monoclinic Hf2PtSe4Te2 (space group Cm, no. 8); PET-OMat-S+D3(BJ) (machine-learned potential); volume per atom 24.5 Å3/atom
TiAl2 (space group Pmmn); r2SCAN; volume per atom 16.4 Å3/atom; vs experiment: TiAl2 (Cmmm): volume = 16.09 Å³/atom (diffraction)
AgCu3Al3 (space group R3m); PET-MAD-S 1.6 (machine-learned potential); volume per atom 14.2 Å3/atom
rhombohedral ordered Hf0.25Zr0.75Se2 (space group R-3m, no. 166); HSE06+D3(BJ); volume per atom 24.4 Å3/atom
orthorhombic ordered CdS0.5Se0.25Te0.25 (space group Amm2, no. 38); Stillinger-Weber (force field); volume per atom 27.7 Å3/atom
tetragonal ordered Y2Sn0.5Si0.5S (space group I-4m2, no. 119); r2SCAN; volume per atom 24.7 Å3/atom
tetragonal RhPt8 (space group I4/mmm, no. 139); PBEsol; volume per atom 14.9 Å3/atom
monoclinic ordered Hg0.2Zn0.8S0.2Te0.5Se0.3 (space group C2, no. 5); Stillinger-Weber (force field); volume per atom 25.9 Å3/atom
orthorhombic SrAl2Ge2 (space group Fmmm, no. 69); SOGGA11; volume per atom 23.8 Å3/atom
trigonal Hf3S2SeTe3 (space group P31m, no. 157); optB88-vdW; volume per atom 27.3 Å3/atom
orthorhombic LaZrCu (space group Cmcm, no. 63); r²SCAN+D3(BJ); volume per atom 23.0 Å3/atom
triclinic ordered AuAsSe0.75S0.25 (space group P1, no. 1); r²SCAN+D3(BJ); volume per atom 22.9 Å3/atom